{"formula": "WMoSTe3", "sg": "P3m1, no. 156", "case": "uniaxial [1-100] strain of +1.2%", "xc": "rVV10", "energy difference ΔE with respect to the unstrained lattice [meV atom⁻¹]": 1.343, "applied uniaxial stress (σ > 0 for tension) [GPa]": 1.475}
{"formula": "NaMgHBr2", "sg": "P2/m, no. 10", "xc": "PW91", "remark": "doubtful: it includes the strain energy of another functional's geometry", "formation energy from the elements [eV/atom]": -1.13}
{"formula": "Re3Te2Se2Br", "case": "free-standing 2D crystal", "xc": "HSE06@PBE", "computed band gap [eV]": 1.50}
{"formula": "MgCo2Sn2S2", "sg": "C2/m, no. 12", "case": "under biaxial strain of -3% in the (001) plane", "xc": "PET-OMat-S (machine-learned potential)", "average volume per atom [Å³ per atom]": 17.1}
{"formula": "CoAg", "sg": "Pm-3m, no. 221", "xc": "EAM (force field)", "remark": "without LO-TO splitting", "highest phonon wavenumber at q = 0 (without LO–TO splitting) [cm⁻¹]": 211}
{"formula": "Zn5S3SeTe", "sg": "Imm2, no. 44", "case": "under biaxial strain of -0.5% in the (001) plane", "xc": "r²SCAN", "energy difference ΔE with respect to the unstrained lattice [meV atom⁻¹]": 0.338, "average in-plane stress (σ_xx + σ_yy)/2 (tensile > 0) [GPa]": -0.454}
{"formula": "WMoTe4", "sg": "P-6m2", "xc": "HSE06", "computed direct band gap [eV]": 1.353}
{"formula": "delafossite CuAlO2", "sg": "R-3m", "xc": "HSE06", "computed direct band gap [eV]": 4.131}
{"formula": "MgCdZn8Se10", "sg": "P3m1, no. 156", "case": "under biaxial strain of +1.5% in the (10-10) plane", "xc": "r²SCAN", "average volume per atom [Å³ per atom]": 24.1}
{"formula": "Al4NPSb2", "sg": "R3m, no. 160", "xc": "GGA-PBEsol", "lattice constant a [Å]": 3.897, "c-axis lattice parameter [Å]": 39.52, "density [g/cm³]": 3.799, "mean distance to the closest neighbouring atom [Å]": 2.307}
{"formula": "Ca3Cu2FeO6", "sg": "P4/mmm, no. 123", "xc": "GGA-PBEsol", "net spin moment [μB per atom]": 0.27}
{"formula": "W3Ge2Si4", "sg": "Cm, no. 8", "case": "under biaxial strain of +1.5% in the (001) plane", "xc": "r²SCAN", "average volume per atom [Å³ per atom]": 14.3}
{"formula": "iron(II) oxide (FeO)", "sg": "P42/mmc, no. 131", "case": "lattice fixed to that of CuO", "xc": "GGA-PBE", "density of states N(E) averaged over approximately E_F ± 0.2 eV [states/eV per atom]": 1.267, "average Fermi velocity [10⁵ m/s]": 1.601, "degree of spin polarisation around E_F [%]": -51.67, "max. atomic spin moment m_s [μ_B]": 2.603, "measured": "FeO (Fm-3m): ordered moment = 4.03 μB (for Fe, for the composition Fe₀.₉₉O, at 8 K, by neutron diffraction, on a powder)"}
{"formula": "Ag9In2Sn", "sg": "P-3m1, no. 164", "xc": "WC", "formation energy from the elements [eV/atom]": -0.03}
{"formula": "Si5Ge3", "sg": "P-43m, no. 215", "case": "-2.25% [110] uniaxial strain, lateral dimensions fixed", "xc": "GGA-PBEsol", "remark": "without LO-TO splitting", "highest phonon wavenumber at q = 0 (without LO–TO splitting) [cm⁻¹]": 482}
{"formula": "W3MoSe6Te2", "sg": "P3m1, no. 156", "case": "under biaxial strain of +1.5% in the (0001) plane", "xc": "GLLB-SC", "harmonic mean of the directional hole effective masses [mₑ]": 0.889}